{"compound": "ZrSn₂S₃Se₃", "space_group": "P3m1, no. 156", "system": "-0.75% axial strain in the [11-20] direction", "method": "GW (G0W0@r2SCAN)", "theoretical E_g (direct) [eV]": 2.100}
{"compound": "Ba₆ZrSe₈", "space_group": "Fm-3m, no. 225", "method": "DFT (r2SCAN)", "theoretical E_g (direct) [eV]": 2.308}
{"compound": "Mg4BeSe2Te3", "space_group": "Imm2", "method": "hybrid DFT (HSE06)", "theoretical E_g (direct) [eV]": 2.804}
{"compound": "Tl₂HSBr", "space_group": "P2₁/m, no. 11", "system": "-2% axial strain in the [100] direction", "method": "hybrid DFT (HSE06)", "theoretical E_g (direct) [eV]": 2.487}
{"compound": "wurtzite BP", "system": "biaxially strained by +2.25% in the (11-20) plane, cell otherwise fixed", "method": "DD-r2SCANH", "theoretical E_g (direct) [eV]": 3.340, "experiment": "BP (F-43m): smallest direct gap = 4.25 eV (film, photo- and electroreflectance)"}
{"compound": "MgHg₂WN₄", "space_group": "I-42m, no. 121", "method": "hybrid DFT (HSE06)", "theoretical E_g (direct) [eV]": 2.038}
{"compound": "BiLuO₃", "space_group": "R3c, no. 161", "method": "hybrid DFT (HSE06)", "theoretical E_g (direct) [eV]": 4.446}
{"compound": "Sr2IrH5", "space_group": "I4mm", "system": "+3.6% uniaxial strain along [001], other dimensions held", "method": "GW (G0W0@HSE06)", "theoretical E_g (direct) [eV]": 1.963}